Calculated properties

According to PBEsol, from the optical spectrum, Hg2Mg3Sn [Pmma] (wavelength: 250, thickness: 10) has a plasma energy of the free electrons of 8.21 eV.

According to r2SCAN, from the optical spectrum, TlNi2Se2 [I4/mmm] has a plasma energy of the free electrons of 2.67 eV. Experimentally, it has a plasma energy of 4.51 eV (roughly, in the basal plane, with narrow and broad Drude terms together, at 300 K, by optical reflectance, on a single crystal).